Simulation summary

Within GGA-PBE, the (11-20) surface plane of Zn2SeTe (space group P3m1) (d_slab = 8.3 Å) is found to have a calculated minimum direct band gap of 1.992 eV. Measurements on bulk ZnSe0.5Te0.5 (alloy, F-43m) find a band gap of 2.3 eV.
The (010) surface plane of Zr4CN3 (space group C2/m) (d_slab = 4.9 Å) was studied in GGA-PBEsol, where its surface energy equals 3.19 J m-2.
GeC7 (space group P-43m) was studied in GGA-PBE, where its ΔE_mix vs. Fd-3m C and Fd-3m Ge equals 696.2 meV per atom.
Within SevenNet-0 (machine-learned potential), the (11-20) surface of Zn2STe (space group R3m) (6.1 Å film) is found to have a surface energy of 0.20 J m-2.
Within GGA-PBEsol, Ti2ZrN3 (space group I4/mmm) is found to have a D(E) averaged from about 0.4 eV below to about 0.4 eV above E_F of 0.397 states/eV per atom.
Au substituting for Ni in MnP-type NiSi (space group Pnma) (6.25% Au) was studied in AM05, where its D(E) averaged from about 0.4 eV below to about 0.4 eV above E_F equals 0.306 states/eV per atom.
A sheet of AuBr was studied in PBEsol+D3(BJ), where its conduction band minimum below the vacuum level equals 3.24 eV.
The (010) surface plane of AlIn2As2Sb (space group Imm2) (d_slab = 4.3 Å) was studied in GGA-PBE (remark: doubtful: it includes the strain energy of another functional's geometry), where its surface energy equals 0.43 J m-2.
Hf5Ta3Si8 (space group Pmm2) was studied in r2SCAN meta-GGA (remark: doubtful: it includes the strain energy of another functional's geometry), where its formation energy equals -0.35 eV atom⁻¹.
A (001) slab of MnMgGe (about 13 Å thick, with gallium in place of the outermost magnesium) was studied in GGA-PBEsol, where its ⟨d_NN⟩ equals 2.571 Å, its vertical height h between the lowest and highest atoms equals 10.09 Å and its shortest interatomic distance between a substituted site and the remainder of the film equals 2.601 Å.
monoclinic hafnia was studied in GGA-PBEsol (remark: doubtful: it includes the strain energy of another functional's geometry), where its formation energy equals -3.56 eV atom⁻¹. In experiments on it, the formation enthalpy is -1144.7 kJ/mol (monoclinic, 298 K).
Arsenic on the selenium site (As_Se) (site 4 of 4) in a sheet of GeSb2Se4 (1 out of 16) was studied in r2SCAN+rVV10 (remark: doubtful), where its total spin magnetic moment of the cell equals 0.333 μB and its max. atomic spin moment m_s equals 0.031 μB.
Within GGA-PBEsol, Sn substituting for Ga in GaAl7 (space group Cmmm) (1 in 4) is found to have a D(E) averaged from about 0.4 eV below to about 0.4 eV above E_F of 0.388 states/eV per atom.
CdHg4Se5 (space group I-4m2) was studied in PET-MAD-S 1.6 (machine-learned potential), where its mean atomic volume equals 29.6 Å³ per atom.
Silver on the silicon site (Ag_Si) in silica (space group P6_322) (1 out of 12) was studied in r2SCAN meta-GGA (remark: doubtful: the cell's symmetry or starting geometry may have kept it from a lower structure), where its max. atomic spin moment m_s equals 0.863 μB.
GaAlLu6O12 (space group R-3) was studied in r2SCAN meta-GGA, where its bulk elastic modulus equals 176 GPa.
Within WC, the (100) surface plane of Pb3S2Se (space group Imm2) (d_slab = 8.6 Å) is found to have an E_vac − E_VBM of 4.71 eV.
AlCo3 (space group Pm-3m) was studied in MS2 (remark: doubtful: it includes the strain energy of another functional's geometry), where its formation energy equals -0.33 eV atom⁻¹.
cubic strontium stannate (space group Pm-3m) was studied in GGA-PBE, where its mean atomic volume equals 14.2 Å³ per atom. In experiments on SrSnO3 (Pnma), the volume is 13.07 Å³/atom (diffraction).
Within HSE06 hybrid DFT, a two-dimensional structure of 1T-hafnium disulfide (1L) is found to have a calculated minimum direct band gap of 2.993 eV.
Within LAK, boron on the nitrogen site (B_N) (site 1 of 3) in TiHf3CN3 (space group R3m) (dopant: B, 16.7%) is found to have a D(E) averaged from about 0.4 eV below to about 0.4 eV above E_F of 0.282 states/eV per atom.
Within HSE06@PBE, the (100) surface plane of Ga2PAs (space group P-4m2) (d_slab = 5.9 Å) is found to have a calculated minimum direct band gap of 1.456 eV. As measured, GaP0.5As0.5 (alloy, F-43m) has a smallest direct gap of 2.04 eV (polycrystal, 1e+17 carriers per cm³, 300 K, electroreflectance).
Within PET-MAD-S 1.6 (machine-learned potential), CdZn3Au4 (space group R-3m) is found to have a second-order elastic constant C11 of 82.80 GPa, a second-order elastic constant C12 of 82.34 GPa, a second-order elastic constant C13 of 91.46 GPa, a second-order elastic constant C33 of 168.7 GPa, a second-order elastic constant C44 of 27.07 GPa and a highest Gamma-point phonon wavenumber of the calculated cell of 202.6 cm⁻¹.
SnZnAsP (space group Cc) was studied in DFT-LDA (remark: doubtful: it includes the strain energy of another functional's geometry), where its formation energy equals -0.16 eV atom⁻¹.